DFT results

At the MS-PBEl level, the (0001) face of AgPt2Te3 in P-3m1 (film 10.3 angstroms in thickness) shows a D(E) averaged from about 0.2 eV below to about 0.2 eV above EF of 0.237 states/eV per atom. According to DFT-PBEsol, CuNiSc in I4mm has a formation energy per atom of -0.29 eV atom⁻¹. According to LDA+U, the (0001) surface of AmCl3 in P63/m (8.2 Å film) has an E_vac − E_CBM of 5.54 eV. According to hybrid DFT (HSE06), W5Ta6Ti in Immm has a calculated electronic band gap of 0.00 eV. At the PET-OMat-S (machine-learned potential) level, a neutral In vacancy (site 1 of 3) in In5Sn2 in C2/m (28-atom cell, In-rich) shows a ΔEf of 0.31 eV. According to TM, ordered Hf0.5Ti0.5Nb2Ga3 in C2/m has a D(E) averaged from about 0.4 eV below to about 0.4 eV above EF of 0.476 states/eV per atom. At the DFT-PBEsol level, substitutional Pt on the Ir site (Pt_Ir) in Al4Ni2IrRu in R-3m (1 out of 4) shows a substitutional energy of -0.14 eV. At the DFT-PBEsol level, the (110) face of AuPdCa2 in Fm-3m (film 10.0 angstroms in thickness) shows a workfunction of 2.84 eV. According to hybrid DFT (HSE06), a neutral Al-on-Zn antisite defect (Al_Zn) (site 2 of 4) in AlZn8Mg3 in Cm (36-atom cell, chemical potentials of the pure elements) (remark: doubtful: it includes the strain energy of another functional's geometry) has a ΔEf of 0.34 eV. According to r²SCAN+rVV10, L12 GaFe3 has a magnetization M of 1.81 μB per atom. At the DFT (r2SCAN) level, substitutional Zr on the Fe site (Zr_Fe) in R-phase bismuth ferrite (1 out of 8) shows a substitutional energy of -4.65 eV. At the DFT (r2SCAN) level, substitutional Ge on the Si site (Ge_Si) in V2SiO5 in I41/amd (1 out of 4) shows a total spin magnetic moment of the cell of 16 Bohr magnetons and a maximum atom-resolved spin moment of 1.660 Bohr magnetons. According to DFT-PBEsol, the (100) surface of CaPd2PAs in I4mm (8.4 Å film) has a surface energy of 0.99 J/m^2. At the DFT (r2SCAN) level, PtPdSn4 in P4/mmm shows a length of lattice vector a of 4.578 Å and a unit-cell parameter c of 6.503 Å. According to r²SCAN+D3(BJ), AlInTeS2 in Cm has a theoretical density of 4.353 g/cm3, a mean nearest-neighbour distance of 2.390 Å, a length of lattice vector a of 20.51 Å, a lattice parameter b of 3.916 Å, a unit-cell parameter c of 6.337 Å and a β angle of the conventional unit cell of 90.32 degrees. At the HSE06+D3 level, a 2D sheet of SbAsTe3 in C2/m (layer number N = 1) shows a mean nearest-neighbour distance of 2.775 Å, a vertical distance between the top and bottom atoms of 6.197 Å, a length of lattice vector a of 4.111 Å and a lattice parameter b of 10.51 Å. At the MACE-MPA-0+D3(BJ) (machine-learned potential) level, ordered Sn0.5Ge0.5S0.5Se1.5 in P21/m (remark: without LO-TO splitting) shows an ω_max(Γ) of 298 cm⁻¹. According to rev-vdW-DF2, a neutral vacancy on the Pd sublattice (V_Pd) (site 3 of 4) in BiCu2Pd9 in P4/mmm (supercell size: 24 atoms) has a D(E) averaged from about 0.4 eV below to about 0.4 eV above EF of 0.863 states/eV per atom. At the HSE03 level, Heusler AlCo2Ta shows a D(E) averaged from about 0.4 eV below to about 0.4 eV above EF of 0.179 states/eV per atom and a maximum atom-resolved spin moment of 1.343 Bohr magnetons. In the lab, it shows an ordered moment of 0.75 μB (for Co). According to WC, the (111) face of GaTi3 in Pm-3m (film 9.2 angstroms in thickness) has a workfunction of 3.98 eV. According to DFT (LDA), ordered NbTe1.75S0.25 in P3m1 (remark: doubtful: the cells may differ in a second way, such as a distortion that only some of them made, so their differences needn't come from the stated change) has a D(E) averaged from about 0.4 eV below to about 0.4 eV above EF of 0.743 states/eV per atom. At the r²SCAN+D3(BJ) level, substitutional P on the S site (P_S) (site 4 of 5) in ordered ZrSnS2.5Se1.5 in P3m1 (1 out of 20) shows a substitutional energy of 2.94 eV. According to MACE-MPA-0 (machine-learned potential), In4AsP3S4 in Cm has a formation energy per atom of -0.26 eV atom⁻¹. According to DFT (r2SCAN), the (001) face of Hf4S in P2/c (film 11.4 angstroms in thickness) has a surface energy of 2.16 J/m^2. According to MACE-MPA-0 (machine-learned potential), neutral H in an interstitial position (H_i) in TaHfTiSe6 in P3m1 (36-atom cell, chemical potentials of the pure elements) (remark: doubtful: it includes the strain energy of another functional's geometry) has a ΔEf of 0.43 eV. According to hybrid DFT (HSE06), the (100) face of AgAu2 in Pnma (film 11.6 angstroms in thickness) has a D(E) averaged from about 0.2 eV below to about 0.2 eV above EF of 0.262 states/eV per atom. According to PBEsol+DMFT, BiCr4Se8 in R-3m has a maximum dynamically screened moment of a d shell in the paramagnetic state of 3.176 Bohr magnetons and a largest instantaneous d-shell magnetic moment of 3.414 Bohr magnetons. According to DFT-PBEsol, the (110) face of tungsten dioxide (WO2) in Fm-3m (film 3.5 angstroms in thickness) has a workfunction of 3.79 eV. In the lab, WO2 (P21/c) shows a work function of 4.95 eV. At the hybrid DFT (HSE06) level, the (100) face of trinickel boride (Ni3B) in Cmcm (film 5.4 angstroms in thickness) shows a workfunction of 4.91 eV. At the HLE17 level, As substituting for Sb in CsCaSbBr6 in P312 (25% As) shows a calculated largest energy gap near the Fermi level of 3.415 eV and a calculated ε(lowest unoccupied) − ε(highest occupied) of 3.415 eV. At the hybrid DFT (HSE06) level, LiVO2 in I41/amd shows a D(E) averaged from about 0.4 eV below to about 0.4 eV above EF of 0.006 states/eV per atom and a maximum atom-resolved spin moment of 1.608 Bohr magnetons. At the AM05 level, the (010) face of Y4N2Te3 in C2/m (film 6.1 angstroms in thickness) shows an E_vac − E_CBM of 3.15 eV.